Computed values

CsTl₃Sn₂Cl₁₂ [P-4m2, no. 115]
functional: r2SCAN
cell volume per atom: 28.9 Å3/atom

Bi2S3 [R-3m], sheet, 3 layers
functional: HSE06@PBE
E_vac − E_CBM: 5.14 eV

(11-20)-oriented ordered Zr₀.₅Ti₀.₅N surface [R-3m, no. 166], film thickness 7.8 Å
functional: PBEsol
average DOS within approximately ±0.2 eV of the Fermi level: 0.448 states/eV per atom

(100)-oriented SrAgSF surface [P4/nmm, no. 129], film thickness 4.0 Å
functional: rev-vdW-DF2
remark: doubtful: it includes the strain energy of another functional's geometry
specific surface energy: 0.77 J/m^2

MnAl [Pm-3m, no. 221]
functional: PBEsol
a-axis lattice constant: 2.914 Å
experimental value: a = 2.98 Å (CsCl type)

Cd2PI [R3m]
functional: PBEsol
bulk modulus B: 28 GPa

CdCuSeSO₈ [Cm, no. 8]
functional: LDA
remark: doubtful: it includes the strain energy of another functional's geometry
formation enthalpy: -1.10 eV/atom

CuP2 [P21/c], neutral P vacancy (4-fold site), 24-atom cell, P-rich
functional: PET-OMat-S+D3(BJ) (machine-learned potential)
formation energy: 2.30 eV

Sr4SSe3 [R-3m], (10-10) surface, 5.0 Å film
functional: PBEsol
specific surface energy: 0.78 J/m^2

ordered Ga₁.₅Al₀.₅O₃ [R3, no. 146], N(O) center (site 1 of 2), dopant: N, 16.7%
functional: HSE06@PBE
remark: doubtful
theoretical largest spacing between adjacent energy levels near the Fermi level: 2.042 eV
experimental value: Ga1.5Al0.5O3 (alloy, monoclinic beta, C2/m): band gap = 5.15 eV (film, XPS energy loss onset)

Hf, (10-10)-oriented slab, ca. 11 Å thick, outermost hafnium exchanged for tantalum
functional: PBE
average DOS within approximately ±0.2 eV of the Fermi level: 1.462 states/eV per atom

W14TaMo [I-42m]
functional: r2SCAN
theoretical band gap: 0.00 eV

BaIr2P2 [I4/mmm], Rb substituting for Ba, 1 in 5
functional: PBEsol
a-axis lattice constant: 3.936 Å
c-axis length: 12.63 Å
average distance from the dopant site to its 20 nearest neighbors: 3.610 Å
relative change in volume per atom: 0.774 %

(110)-oriented TiVSi₄ surface [F222, no. 22], film thickness 6.1 Å
functional: PBE
⟨dNN⟩: 2.460 Å
film thickness t from the outermost nuclear positions: 5.240 Å
shortest nearest-neighbor distance: 2.434 Å

KBiS2 [R-3m], (11-20) surface, 6.1 Å film
functional: RPBE
valence band maximum below the vacuum level: 4.03 eV

MgCdAlIn₃S₈ [R3m, no. 160]
functional: LAK
remark: doubtful: it includes the strain energy of another functional's geometry
formation enthalpy: -1.07 eV/atom

La₂PdPt₃Ga₃Al₃ [P3m1, no. 156]
functional: revTPSS
remark: doubtful: it includes the strain energy of another functional's geometry
alloy formation enthalpy from the P6/mmm parent compounds La₂Pd₄Ga₃Al₃ and La₂Pt₄Ga₃Al₃: -3.335 meV atom⁻¹

TlVO₃ [Pbcm, no. 57]
functional: PBEsol
a-axis lattice constant: 5.168 Å
unit-cell parameter b: 10.96 Å
c-axis length: 5.761 Å
density ρ: 6.177 g cm⁻³
⟨dNN⟩: 1.906 Å
shortest nearest-neighbor distance: 1.638 Å
experimental value: a = 5.16, b = 11.22, c = 5.73 Å (X-ray diffraction, on the paper's own axes), density = 6.09 g/cm³ (290 K)

tetragonal SnO, H(O) center, 5% H doping, -0.75% biaxial strain in the (001) plane
functional: PBE+D3(BJ)
average DOS within approximately ±0.4 eV of the Fermi level: 0.075 states/eV per atom

ordered GaTe₀.₇₅Se₀.₂₅ [P3m1, no. 156], Sb(Te) center (site 2 of 3), substitution level 1/12
functional: LDA
remark: doubtful
total spin moment per cell: 0.000 Bohr magnetons
maximum spin magnetic moment on a single atom: 0.000 Bohr magnetons

YAu₄In [F-43m, no. 216]
functional: LDA
remark: doubtful
⟨dNN⟩: 2.896 Å
a-axis lattice constant: 7.749 Å

2H β-GaSe, free-standing 2D crystal, 4 ML
functional: PBE+D3(BJ)
cleavage energy: 0.30 J/m^2

TiCrCo4 [F-43m], neutral Ti-on-Co antisite, 24-atom cell
functional: LDA
average DOS within approximately ±0.4 eV of the Fermi level: 1.586 states/eV per atom
spin polarization around the Fermi energy: -1.32 %
total spin moment per cell: 20.59 Bohr magnetons
maximum spin magnetic moment on a single atom: 2.293 Bohr magnetons

BaSrIn₂O₅ [Cc, no. 9], V(In)⁰ center (6-fold site), 36-atom simulation cell, with respect to the elemental phases
functional: r2SCAN
remark: doubtful: it includes the strain energy of another functional's geometry
formation energy: 8.48 eV